Simulation summary

Calculations on Sb4S3 (R-3m) (-0.5% biaxial strain in the (0001) plane) with r2SCAN+D3(BJ) yield a lattice constant a of 3.996 Å, a lattice constant c of 79.54 Å, a density of 5.284 g/cm³, a mean distance to the nearest neighbour of 2.754 Å, a shortest distance from S to its first shell of neighbours of 2.672 Å and a longest distance from S to its first shell of neighbours of 2.908 Å.

With r²SCAN, we obtain for Cd2In3VZn (C2/m) a lattice constant a of 10.06 Å, a lattice constant b of 5.947 Å, a lattice constant c of 5.969 Å, a density of 7.734 g/cm³, a mean distance to the nearest neighbour of 2.922 Å and a β of the conventional cell of 124.5 °.

Calculations on GeMn2Rh3 (P-3m1) with GGA-PBEsol yield a lattice constant a of 4.234 Å, a lattice constant c of 5.200 Å, a density of 10.10 g/cm³, a mean distance to the nearest neighbour of 2.586 Å, a shortest distance from Rh to its first shell of neighbours of 2.584 Å and a longest distance from Rh to its first shell of neighbours of 2.610 Å.

Calculations on C4H4FN3O (P21/c) (P = 6 GPa) with HSE06+D3 yield a lattice constant a of 3.379 Å, a lattice constant b of 9.175 Å, a lattice constant c of 13.23 Å, a density of 2.150 g/cm³, a mean distance to the nearest neighbour of 1.163 Å and a shortest distance from C to its first shell of neighbours of 1.075 Å. Measurements on C4H4FN3O (P21/c) find a = 4.063 Å (single crystal, 150 K, single-crystal X-ray diffraction, on the paper's own axes).

With r²SCAN, we obtain for Al2NbO8Ta (Pnc2) (P = 12 GPa) a lattice constant a of 4.694 Å, a lattice constant b of 4.413 Å, a lattice constant c of 11.13 Å, a density of 6.564 g/cm³, a mean distance to the nearest neighbour of 1.857 Å and a mean distance from the Al site to its 6 nearest neighbours of 1.863 Å.

With r2SCAN+D3(BJ), we obtain for NbMoWReSe8 (Pmm2) (+1.5% biaxial strain in the (010) plane) a lattice constant a of 3.412 Å, a lattice constant b of 12.62 Å, a lattice constant c of 5.871 Å, a density of 7.821 g/cm³, a mean distance to the nearest neighbour of 2.533 Å and a shortest distance from Se to its first shell of neighbours of 2.512 Å.

Calculations on Sn5Se6 (R-3m) (+1% biaxial strain in the (0001) plane) with r2SCAN+rVV10 yield a lattice constant a of 4.149 Å, a lattice constant c of 59.43 Å, a density of 6.001 g/cm³, a mean distance to the nearest neighbour of 2.842 Å, a shortest distance from Sn to its first shell of neighbours of 2.777 Å and a longest distance from Sn to its first shell of neighbours of 3.175 Å.

Calculations on coronene (C24H12) (P = 6 GPa) with HSE06+D3 yield a lattice constant a of 9.378 Å, a lattice constant b of 4.405 Å, a lattice constant c of 14.31 Å, a density of 1.790 g/cm³, a mean distance to the nearest neighbour of 1.187 Å and a shortest distance from C to its first shell of neighbours of 1.072 Å. In the lab, C24H12 (P21/c) shows a = 10.049, c = 16.094 Å (on the paper's own axes).